## CaCoGe2O6 (No. 15)
r2SCAN results
maximum atomic magnetic moment μ_max: 2.57 μB
μ0M: 0.00 T
energy of the lowest non-ferromagnetic order relative to the ferromagnetic state: -5 meV per magnetic atom
measured: ordered moment = 3.28 μB (for Co, 1.4 K, neutron powder diffraction)

## PtAu2Sn4 (No. 166)
r2SCAN+rVV10 results
total magnetic moment per atom: 0.0 μ_B/atom

## ThAu2 (No. 191)
r2SCAN results
bulk modulus: 116 GPa

## Cs2RbYF6 (No. 225)
r2SCAN results
modulus of rigidity: 12 GPa
Young's modulus of elasticity: 32 GPa

## Pt2GeBi3 (No. 4), (001) face, sites: 1
RPA, on RPBE's structures results
oxygen adsorption energy in the random phase approximation: 0.67 eV
E_ads^RPA(OH): 0.57 eV
E_ads(O) − E_ads(OH) (RPA): 0.09 eV

## Y8MnSc23O48 (No. 1)
r2SCAN results
remark: the magnetic order is undecided
total magnetic moment per atom: 0.1 μ_B/atom

## Ag8Cd3Sn4VSe12S4 (Cm)
r2SCAN+rVV10 results
volumetric mass density: 5.52 g/cm³
energy relative to competing phases: 74 meV/atom
E_coh: 3.29 eV/atom

## Y3P2Se (P-3m1)
r2SCAN+rVV10 results
Wulff shape elongation: 1
flatness of the crystal's equilibrium form: 1.01
relative area of the most exposed facet family in the Wulff construction: 95 %
area-averaged γ of the equilibrium crystal shape (ECS): 0.95 J m-2
formation energy ΔEf for a 5 nm crystallite: -1.827 eV/atom
equilibrium crystal shape (ECS) sphericity Ψ: 0.82

## half-Heusler ScRhTe, (210) face
r2SCAN results
surface energy γ: 1.2 J m-2

## TaVO4 (No. 109)
r2SCAN+rVV10 results
average volume per atom: 11 Å³/atom

## BaPbI4 (No. 12)
HSE06+D3 results
enthalpy of formation: -1.3 eV/atom

## KSr4(BO3)3 (Ama2)
HSE06 results
calculated direct band gap: 6.02 eV
calculated fundamental gap including spin–orbit effects: 6.00 eV
measured: optical gap = 3.91 eV (powder, 298 K, diffuse reflectance)

## Ta4ZnB (No. 124), (110) face
PBEsol results
surface energy γ: 2.9 J m-2

## NiAsO3 (No. 148)
r2SCAN+U results
calculated VBM–CBM gap: 2.0 eV

## AgNiPd2O6 (Cmmm)
r2SCAN results
bulk modulus: 206 GPa

## Hf3Al3C5 (P63/mmc), (0001) surface
learned potential, on a structure that it relaxed and DFT didn't results
CO adsorption energy from a machine learning potential (structure relaxed with that potential, not DFT): -1.71 eV

## ScNbN2 (No. 194)
r2SCAN results
average volume per atom: 11 Å³/atom

## PdGe2 (No. 58), (101) face
r2SCAN results
work function Φ: 4.6 eV

## ScSbS3 (No. 11), point defect S_i
the study of a defect in HSE06 (with r2SCAN+rVV10's lattice and size correction) results
EA − E_VBM of the defect (HSE06): 0.82 eV
HSE06 energy separation between the deepest defect level and the nearest band edge: 0.47 eV

## NbSe2Br2 (No. 2), point defect H_i
the study of a defect (r2SCAN+rVV10, against HSE06's band edges) results
formation energy of the defect with the Fermi level at mid-gap, under growth conditions that favour it: 1.53 eV

## Dy2GaSi (No. 38)
r2SCAN results
volumetric mass density: 7.79 g/cm³
energy relative to competing phases: -18 meV/atom
DOS at the Fermi level: 0.34 per eV per atom

## Sr2CrO4 (No. 71)
r2SCAN+U results
enthalpy of formation: -2.8 eV/atom

## Fe6Ge2B (No. 189), double counting: fixed, kelvin: 600
r2SCAN+DMFT at 600 K with a fixed double counting results
magnetic-ion share of the DMFT DOS at the gap edge where that share is smaller (0 if gapless or if a wide band sets the gap): 0.00 %

## ZrSnSe4 (P2/m)
HSE06 results
calculated VBM–CBM gap: 0.0 eV

## Ge5Te6 (C2/m)
r2SCAN results
bulk modulus: 36 GPa

## CuCdInSe3 (No. 122)
HSE06 results
calculated VBM–CBM gap: 0.9 eV

## Zn16Si7CO40 (No. 8)
r2SCAN results
total magnetic moment per atom: 0.0 μ_B/atom

## wurtzite GaN (P63mc), (10-10) surface
HSE06, as a correction to r2SCAN results
EA (HSE06): 3.18 eV
ionisation energy (IE) of the most stable crystal face calculated with HSE06: 6.39 eV
measured: electron affinity = 4.06 eV ((10-10) face, scanning tunnelling spectroscopy in vacuum); GaN (P63mc): ionisation energy = 7.5 eV (p-type; sum of electron affinity and band gap)

## BeCdGe2P4 (I-42m)
HSE06 results
calculated VBM–CBM gap: 1.0 eV

## LaMgGa4 (No. 191)
r2SCAN+rVV10 results
modulus of rigidity: 36 GPa
Young's modulus of elasticity: 91 GPa

## perovskite MgNi3C
r2SCAN results
volumetric mass density: 6.51 g/cm³
energy relative to competing phases: 53 meV/atom
E_coh: 4.77 eV/atom
DOS at the Fermi level: 0.96 per eV per atom

## TiSn4O10 (No. 2)
HSE06 results
calculated VBM–CBM gap: 3.7 eV